Computed values

Task: estimate the r2SCAN meta-GGA result for Sc2SbS (P63/mmc, #194).
Answer: ΔHf -1.6 eV atom⁻¹

Task: estimate the r2SCAN meta-GGA result for Ca7In3N2 (Cmmm, #65).
Answer: ΔHf -0.8 eV atom⁻¹

Task: estimate the r2SCAN meta-GGA result for Cr2VO6 (P42/mnm, #136).
Answer: ΔHf -2.4 eV atom⁻¹

Q: What does r2SCAN+rVV10 give for AgHgSbSe2 (P21/m, #11)?
A: The ΔHf is -0.1 eV atom⁻¹.

Q: What does r2SCAN meta-GGA give for K2V3O8 fresnoite?
A: The ΔHf is -2.6 eV atom⁻¹.

Task: estimate the r2SCAN+rVV10 result for YAlSe3 (R3m, #160).
Answer: ΔHf -1.5 eV atom⁻¹

Q: What does r2SCAN meta-GGA give for HoFe2B2 (I4/mmm, #139)?
A: The ΔHf is -0.4 eV atom⁻¹.

Q: What does r2SCAN+U give for perovskite CaMoO3?
A: The ΔHf is -2.6 eV atom⁻¹.
In the lab, it shows a formation enthalpy of -296 kcal/mol (298 K).

Task: estimate the HSE06 hybrid DFT result for Hf2ZrN4 (Pnma, #62).
Answer: ΔHf -1.7 eV atom⁻¹

Q: What does r2SCAN meta-GGA give for cubic perovskite SrCrO3 (Pm-3m)?
A: The ΔHf is -2.7 eV atom⁻¹.

Task: estimate the r2SCAN meta-GGA result for Sr3Rh4Si4 (I-43m, #217).
Answer: ΔHf -0.9 eV atom⁻¹

Task: estimate the r2SCANh result for P2-NaCoO2 (P63/mmc, #194).
Answer: ΔHf -1.6 eV atom⁻¹

Q: What does r2SCAN meta-GGA give for LiIr3 (Imm2, #44)?
A: The ΔHf is -0.2 eV atom⁻¹.

Q: What does HSE06 hybrid DFT give for Ca3UO6 (P21/c, #14)?
A: The ΔHf is -3.3 eV atom⁻¹.
In experiments on Ca3UO6 (phase not stated), the formation enthalpy is -3305.4 kJ/mol (298.15 K, solution calorimetry).

Task: estimate the r2SCAN meta-GGA result for Co3Ni8 (C2/m, #12).
Answer: ΔHf 0.0 eV atom⁻¹

Task: estimate the r2SCAN meta-GGA result for AcMg9Ag2 (I41/amd, #141).
Answer: ΔHf -0.2 eV atom⁻¹

Q: What does r2SCAN meta-GGA give for Hf6PtC4 (Cmcm, #63)?
A: The ΔHf is -1.1 eV atom⁻¹.

Task: estimate the r2SCAN meta-GGA result for Ca3IrN3 (Cmcm, #63).
Answer: ΔHf -0.8 eV atom⁻¹

Task: estimate the r2SCAN meta-GGA result for ilmenite-type ZnGeO3 (R-3).
Answer: ΔHf -1.7 eV atom⁻¹

Task: estimate the r2SCAN+rVV10 result for monoclinic SrAl2O4 (spin-unpolarized).
Answer: ΔHf -3.4 eV atom⁻¹
When SrAl2O4 (P21) is measured, the formation enthalpy is -2325 kJ/mol (298 K, Barin's thermochemical tables).

Q: What does r2SCAN meta-GGA give for Ti4CuO2 (C2/m)?
A: The ΔHf is -1.5 eV atom⁻¹.

Q: What does r2SCAN meta-GGA give for Th6Sn2As (P-62m, #189)?
A: The ΔHf is -0.6 eV atom⁻¹.

Task: estimate the HSE06 hybrid DFT result for Rb2FeF4 (I4/mmm, #139).
Answer: ΔHf -2.8 eV atom⁻¹

Task: estimate the r2SCAN meta-GGA result for Y2AuGa3 (P3m1, #156).
Answer: ΔHf -0.8 eV atom⁻¹

Q: What does r2SCAN meta-GGA give for KSb (P21/c)?
A: The ΔHf is -0.6 eV atom⁻¹.
When it is measured, the formation enthalpy is -83 kJ/mol (298 K, thermochemical tables).

Q: What does r2SCAN meta-GGA give for B2 ZrCo (Pm-3m, #221) (spin-unpolarized)?
A: The ΔHf is -0.1 eV atom⁻¹.
Experimentally, ZrCo (Pm-3m) has a formation enthalpy of -71.6 kJ/mol, or -0.371 eV/atom (298 K, direct synthesis calorimetry).

Q: What does r2SCAN meta-GGA give for V6Mo (R-3, #148)?
A: The ΔHf is 0.0 eV atom⁻¹.

Task: estimate the r2SCAN meta-GGA result for Ba2PdSn3 (Fmmm, #69).
Answer: ΔHf -0.8 eV atom⁻¹

Q: What does r2SCAN+rVV10 give for LaSbTe (Pnma, #62)?
A: The ΔHf is -1.5 eV atom⁻¹.

Q: What does r2SCAN meta-GGA give for Sc2Pt (Pnma, #62)?
A: The ΔHf is -1.0 eV atom⁻¹.

Q: What does r2SCAN meta-GGA give for Fe13Co3 (Pm-3m, #221)?
A: The ΔHf is -0.1 eV atom⁻¹.

Q: What does r2SCAN meta-GGA give for NbRhP (Pnma, #62)?
A: The ΔHf is -1.0 eV atom⁻¹.